First-principles data

ordered Al0.75Ga0.25Te (space group I-42m, no. 121)
functional: HSE06
calculated E_gap: 0.0 eV

ordered Cd0.5Zn0.5Se(11-20) surface (space group P3m1, no. 156), t_film = 6.1 Å
functional: LDA
calculated E_gap: 1.9 eV
experiment: bulk Cd0.5Zn0.5Se (alloy, F-43m): band gap = 2.1 eV (experimental value quoted from Adachi's 2009 compilation)

ScInCd2Al2O8 (space group Pm, no. 6)
functional: PBE
calculated E_gap: 1.6 eV

palladium mercury cobalt oxide (Pd2HgCoO4) (space group C2/m, no. 12), (100) face, t_film = 17.7 Å
functional: LDA
calculated E_gap: 0.0 eV